Computed values

DFT (PBE) predicts that a neutral Ga-on-P antisite (next to 1 Al and 3 Ga) in Al2GaP3 (P3m1) (24-atom cell, from the pure elements) (remark: doubtful) has a ΔE_f of 2.44 eV. DFT (r2SCAN) gives BaSrZrSnO6 (Pmmm) (remark: doubtful: it includes the strain energy of another functional's geometry) a heat of formation of -3.07 eV/atom. PBE+D3(BJ) gives neutral I on the Hg site in ordered Mg0.5Hg0.5I2 (P21/m) (supercell of 24 atoms) a maximum site-projected spin moment of 0.221 μB. DFT (PBEsol) gives substitutional Ge on the Si site in β-YDS (site fraction 1/6) a unit-cell parameter a of 6.877 Å, a b of 8.991 Å, a cell length c of 4.774 Å, a mean dopant–neighbour distance over the 4 closest atoms of 1.746 Å and a relative change in volume per atom of 1.312 %. HSEsol predicts that a (0 1 0) slab of ordered PbZr0.5Ti0.5O3 (Amm2) (film 4.0 angstroms in thickness) has an ionization potential (IP) of 5.75 eV. DFT (PBEsol) predicts that a (10-10) slab of CoCu (P63/mmc) (film 6.4 angstroms in thickness) has a specific surface energy of 2.07 J m⁻². HSE06@PBE gives a (10-10) slab of wurtzite silicon carbide (film thickness: 13.3 Å, termination: H) a calculated electronic band gap of 3.55 eV. In experiments on bulk SiC (2H, P63mc), the band gap is 3.2 eV. DFT (PBEsol) gives the (11-20) surface of In2GaP3 (P3m1) (4.1 Å film) an average nearest-neighbor distance of 2.389 Å, a film thickness measured between the outermost atomic centers of 2.657 Å and a minimum atomic pair distance r_min of 2.286 Å. MACE-MPA-0+D3(BJ) (machine-learned potential) predicts that neutral Al on the As site in ordered AlSb0.25As0.75 (P-43m) (32-site supercell, all Δμ = 0 relative to the elemental phases) has a ΔE_f of 2.52 eV. DFT (LDA) predicts that a neutral Ge-on-Pd antisite in IrPdGe (P4/nmm) (24-atom cell, from the pure elements) (remark: doubtful: it includes the strain energy of another functional's geometry) has a ΔE_f of -0.83 eV. DFT (r2SCAN) predicts that a (10-10) slab of CoAg (R-3m) (film 4.7 angstroms in thickness) has a near-Fermi-level density of states (DOS, window half-width ≈ 0.2 eV) of 0.602 states/eV per atom, a spin polarization near E_F of -50.65 % and a maximum site-projected spin moment of 2.061 μB. HSE06@PBE predicts that a sheet of WMoSe2Te2 (Cm) (1 layer) has a calculated electronic band gap of 1.81 eV. DFT (PBEsol) predicts that Ga substituting for Al in InAlP2 (P-4m2) (1 in 8) has an energy of substitution of 0.40 eV. DFT (PBE) predicts that diamond-cubic Ge (Fd-3m) has a cell volume per atom of 24.0 Å3/atom. As measured, it has a volume of 22.63 Å³/atom (diffraction). DFT (r2SCAN) predicts that wurtzite AlN (P63mc) has a unit-cell parameter a of 3.105 Å, a cell length c of 4.975 Å, a density ρ of 3.277 g/cm³, an average nearest-neighbor distance of 1.887 Å and a minimum atomic pair distance r_min of 1.887 Å. When AlN (P63mc) is measured, a = 3.112 Å (wurtzite, 300 K) and the density is 3.26 g/cm³ (2H). DFT (r2SCAN) gives a (11-20) slab of Sn3SSeTe (P3m1) (film 8.5 angstroms in thickness) an ionization potential (IP) of 4.69 eV. DFT (PBEsol) predicts that ordered K2Se1.5S1.5 (P1) has an average Se nearest-neighbor distance of 2.264 Å. PBE+D3(BJ) gives a neutral Se interstitial in Hf3Se5Te (P3m1) (supercell of 36 atoms) a largest displacement of a host atom of 2.309 Å. SevenNet-l3i5 (machine-learned potential) predicts that a neutral K vacancy in perovskite potassium magnesium trifluoride (35-site supercell, all Δμ = 0 relative to the elemental phases) has a ΔE_f of 5.50 eV. DFT (PBE) gives the (0001) surface of hcp Ag (P63/mmc) (11.8 Å film) (remark: doubtful: it includes the strain energy of another functional's geometry) a specific surface energy of 0.71 J m⁻². Experimentally, Ag (Fm-3m) has a mean surface energy of 1.13 J/m². HSE06+D4 gives a (11-20) slab of ordered GaAs0.5Sb0.5 (P3m1) (film 6.3 angstroms in thickness) a calculated E_g (direct) of 1.565 eV. When bulk GaAs0.5Sb0.5 (alloy, F-43m) is measured, the band gap is 0.81 eV. rev-vdW-DF2 predicts that boron phosphide (P-6m2) has a calculated E_g (direct) of 0.797 eV. When BP (F-43m) is measured, the smallest direct gap is 4.25 eV (film, photo- and electroreflectance). DFT (PBE) predicts that Hf3CoPd2Ge3 (Amm2) has a heat of formation of -0.72 eV/atom. DFT (LDA) gives substitutional Bi on the Te site (6-fold site) in diindium tritelluride (R-3m) (site fraction 1/21) a near-Fermi-level density of states (DOS, window half-width ≈ 0.4 eV) of 0.370 states/eV per atom. DFT (r2SCAN) gives a (0001) slab of LuAl3 (P63/mmc) (film 6.9 angstroms in thickness) an average nearest-neighbor distance of 2.794 Å, a film thickness measured between the outermost atomic centers of 4.621 Å and a minimum atomic pair distance r_min of 2.640 Å. DFT (PBE) predicts that a neutral Si vacancy (site 1 of 3) in ordered Si0.5Ge0.5 (P3m1) (biaxially strained by +1.5% in the (0001) plane ({111} in cubic notation), cell of 24 atoms, germanium-rich conditions) (remark: doubtful: it includes the strain energy of another functional's geometry) has a ΔE_f of 2.19 eV. r²SCAN+D3(BJ) gives a free-standing 2D crystal of 2H-WSSe (number of layers: 2) (remark: doubtful) an ionization potential (IP) of 4.50 eV. DFT (LDA) gives a neutral Sn vacancy in TiSnS4 (P-3m1) (supercell of 24 atoms) a calculated largest energy gap near the Fermi level of 0.241 eV and a calculated ε(lowest unoccupied) − ε(highest occupied) of 0.241 eV. DFT (LDA) gives ordered In0.2Ga0.4Al0.4As (R3m) (remark: without LO-TO splitting) a top zone-centre optical mode of 371 cm⁻¹. DFT (PBE) predicts that neutral Se on the As site in thallium arsenic selenide (R3m) (28-site supercell, all Δμ = 0 relative to the elemental phases) has a ΔE_f of 1.09 eV. DFT (PBE) predicts that Sc2AlBiO6 (R3) has a cell volume per atom of 11.9 Å3/atom. DFT (PBEsol) predicts that Si3C (P3m1) has a near-Fermi-level density of states (DOS, window half-width ≈ 0.4 eV) of 0.205 states/eV per atom.